| Formula | Space group | experimental value | Functional | Result |
|---|---|---|---|---|
| AlN | F-43m | AlN (P63mc): shear modulus = 130 GPa (polycrystal, ultrasonic), Young's modulus = 320 GPa (ceramic) | DFT-PBEsol | Hill-averaged shear modulus G_H 119.7 GPa; E_Hill 299.8 GPa; elastic stiffness c11 288.4 GPa; elastic stiffness c12 158.9 GPa; elastic stiffness c44 180.4 GPa; maximum zone-centre vibrational frequency of the computational cell 703.7 cm-1 |
| ZrIrSi3 | #107 | - | PET-OMAD-S (machine-learned potential) | Hill-averaged shear modulus G_H 42.06 GPa; E_Hill 116.0 GPa; elastic stiffness c11 197.0 GPa; elastic stiffness c12 133.8 GPa; elastic stiffness c13 124.1 GPa; elastic stiffness c33 290.9 GPa |
| GaAl2As3 | #156 | - | PET-OMAD-S (machine-learned potential) | Hill-averaged shear modulus G_H 36.54 GPa; E_Hill 92.54 GPa; Voigt-Reuss-Hill Poisson ratio ν_VRH 0.266; calculated Vickers hardness (empirical relation) 5.518 GPa; speed of sound (longitudinal, polycrystalline) 5.213 km s⁻¹; speed of sound (shear waves, polycrystal) 2.943 km s⁻¹ |
| TiNb2Ru3 | #123 | - | PET-OMAD-S (machine-learned potential) | Hill-averaged shear modulus G_H 67.62 GPa; E_Hill 184.8 GPa; elastic stiffness c11 329.2 GPa; elastic stiffness c12 152.1 GPa; elastic stiffness c13 201.7 GPa; elastic stiffness c33 305.7 GPa |